Calculations on Ge1 Li2 Se4 Sr1 in I-42m, #121 (at 0.5 GPa) with SCAN yield an effective mass of electrons of 0.39 m0.

As measured, Ge0.2Si0.8 (alloy, Fd-3m) has a Poisson's ratio of 0.235 (polycrystal, n-type, ball milled and hot pressed) and a nanoindentation hardness of 13.7 GPa (polycrystal, n-type, ball milled, spark plasma sintered). Calculations on ordered Ge0.2Si0.8 in I41/amd, #141 with DFT (LDA) yield a c33 of 157.7 GPa, a c44 of 77.36 GPa, an isotropic Poisson ratio (VRH) of 0.217, a hardness (Vickers, empirical estimate) of 9.760 GPa, a polycrystalline longitudinal elastic wave velocity v_l of 7.621 km/s and a transverse elastic wave velocity in the polycrystal of 4.583 km/s.

Experimentally, Fe (Im-3m) has an ordered moment of 2.2 μB (for Fe, polarized neutron diffraction). Calculations on alpha-Fe with SCAN yield a DOS within ~0.2 eV of E_F of 0.899 states/eV per atom, an average Fermi velocity of 4.025 10⁵ m/s, an electron spin polarization in an energy window around E_F of -60.51 % and a largest local spin magnetic moment μ_spin of 2.655 Bohr magnetons.

Calculations on C18H10Cl2O2S2 in P-1, #2 (-3.6% uniaxial strain along [100], other dimensions held) with PET-MAD-S 1.6+D3(BJ) (machine-learned potential) yield a frequency of the lowest Γ-point optical mode (negative values denote imaginary frequencies) of 55.34 1/cm.

Calculations on N2 Se1 Ti2 in P63/mmc, #194 with SevenNet-l3i5 (machine-learned potential) yield an arithmetic mean of the Voigt and Reuss shear moduli of 35.09 GPa, a VRH Young's modulus of 97.72 GPa, a c11 of 218.1 GPa, a c12 of 165.6 GPa, a c13 of 100.3 GPa and a c33 of 208.9 GPa.

With DFT (r2SCAN), we obtain for Ru5Sn2Si in I4/mmm (remark: doubtful: it relaxed to a cell whose proportions differ from the given one's by over 8%) a calculated bandgap of 0.0 eV.

Calculations on Ba1 Sn1 in R-3m, #166 with mBEEF (remark: doubtful) yield a DOS within ~0.2 eV of E_F of 0.642 states/eV per atom, an average Fermi velocity of 6.368 10⁵ m/s and an energy per atom referenced to the P63/mmc structure of 228.0 meV per atom.

Calculations on S1 Sc4 Se3 Te2 in R3m, #160 with r2SCAN+D3(BJ) yield a V/N of 25 Å^3/atom.

In experiments on C20H8S2 (P21/c) at ambient pressure, the volume is 10.75 Å³/atom (173 K, diffraction). With PET-OMAD-S+D3(BJ) (machine-learned potential), we obtain for C20H8S2 in P21/c, #14 (at 4.5 GPa) a V/N of 9 Å^3/atom.

Calculations on Au1 Pd3 Zn1 in C2/c, #15 with PET-OMat-S (machine-learned potential) yield a V/N of 16 Å^3/atom.

With DFT (r2SCAN), we obtain for Bi1 Mn1 Pd5 in P4/mmm, #123 (spins up-up-down) a largest local spin magnetic moment μ_spin of 4.230 Bohr magnetons.

With rVV10, we obtain for Hg2 Se3 Sn2 Te1 in Amm2, #38 a V/N of 29 Å^3/atom.

With DFT (r2SCAN), we obtain for Nb4W2CoAg in R-3m a DOS within ~0.2 eV of E_F of 0.650 states/eV per atom, an electron spin polarization in an energy window around E_F of 20.77 % and a largest local spin magnetic moment μ_spin of 1.671 Bohr magnetons.

With DFT (LDA), we obtain for Ca1 Cu2 S2 in P-3m1, #164 a calculated lowest direct bandgap of 0.911 eV.

With optPBE-vdW, we obtain for CsZnInCl6 in P312 an effective mass of electrons of 0.72 m0.

As measured, unstrained Ce3Ni2B2N3 (I4/mmm) has a = 3.57, c = 20.25 Å (295 K, X-ray powder diffraction). Calculations on Ce3Ni2B2N3 in I4/mmm (-0.5% biaxial strain in the (001) plane) with DFT (r2SCAN) yield a lattice constant a of 3.546 angstrom, a c of 20.26 angstrom, a ρ of 7.840 g cm⁻³, a mean nearest-neighbour distance of 2.009 angstrom, a minimum first-shell coordination distance d_min of N of 1.471 angstrom and a longest N–neighbour distance in the first coordination sphere of 2.579 angstrom.

Calculations on C6 Hf1 Si4 Ti1 in Cm, #8 with MS2 yield a calculated bandgap of 0.9 eV.

With rVV10, we obtain for C18H4Cl4As4S4 in P-1, #2 (-3% uniaxial strain along [001]) (remark: doubtful) a reciprocal of the direction-averaged inverse hole effective mass of 2.461 m0.

With MACE-MPA-0 (machine-learned potential), we obtain for Ag2 Al4 Cu1 in R3m, #160 (-1% biaxial strain in the (0001) plane) an elastic strain energy of 1.371 meV per atom and a mean in-plane stress σ_∥ (positive = tensile) of -1.425 GPa.

Calculations on In1 Sc1 Te3 in Cmc21, #36 (-1.5% uniaxial strain along [100]) with M08-HX yield a calculated bandgap of 3.5 eV.

Calculations on a sheet of CdSn5O6 with r2SCAN+rVV10 (remark: doubtful) yield an ionization potential of 5.0 eV.

Calculations on Pd2Ge2TeSe in P21 with DFT (PBEsol) yield a ΔH_f of -0.4 eV per atom.

Calculations on Nb1 Pb1 S3 in Pm-3m, #221 with DFT (PBEsol) yield an isotropic Poisson ratio (VRH) of 0.387, a polycrystalline longitudinal elastic wave velocity v_l of 4.626 km/s, a transverse elastic wave velocity in the polycrystal of 1.983 km/s and a Debye temperature (elastic) of 238.6 K.

Calculations on Mo1 S8 Ti1 V2 in Pmm2, #25 with HSE06+D3(BJ) yield a magnetic moment per atom of 0.2 μB/atom.

Calculations on C2 Li1 O6 V1 in R-3, #148 with WC yield a DOS within ~0.2 eV of E_F of 0.477 states/eV per atom, an electron spin polarization in an energy window around E_F of 100 % and a largest local spin magnetic moment μ_spin of 1.802 Bohr magnetons.

With DFT (r2SCAN), we obtain for As2 Ga3 In1 P2 in Pmm2, #25 a ΔH_f of -0.4 eV per atom.

Calculations on Fe1 Ta7 in Im-3m, #229 with hybrid DFT (HSE06) yield a frequency of the lowest Γ-point optical mode (negative values denote imaginary frequencies) of 47.79 1/cm.

With DFT (PBEsol), we obtain for MnCu4Al5 in P4/mmm a DOS within ~0.2 eV of E_F of 0.351 states/eV per atom, a largest local spin magnetic moment μ_spin of 1.084 Bohr magnetons and a μ_orb of the most magnetic element of 0.023 Bohr magnetons.

Calculations on P8 S9 in R-3m, #166 with HSE06+D3(BJ) yield a calculated lowest direct bandgap of 0.689 eV.

With PET-OMat-S (machine-learned potential), we obtain for Ir1 Pb4 Rh1 in P4/mmm, #123 an arithmetic mean of the Voigt and Reuss shear moduli of 8.23 GPa, a VRH Young's modulus of 23.90 GPa, a c11 of 93.85 GPa, a c12 of 86.01 GPa, a c13 of 68.72 GPa and a c33 of 112.5 GPa.

Calculations on Ba1 Ca1 Nb2 O6 in P4/mmm, #123 with DFT (r2SCAN) yield a ρ of 5.747 g cm⁻³, a mean nearest-neighbour distance of 2.188 angstrom, a lattice constant a of 5.734 angstrom, a c of 4.035 angstrom and an avg. NN distance at the Nb site (6 neighbors) of 2.024 angstrom.

With r2SCAN+D3(BJ), we obtain for ordered GaSe0.75S0.25 in Cm, #8 (+2.25% shear strain between [010] and [100]) a mean nearest-neighbour distance of 2.405 angstrom, a minimum first-shell coordination distance d_min of S of 2.344 angstrom and a longest S–neighbour distance in the first coordination sphere of 2.361 angstrom.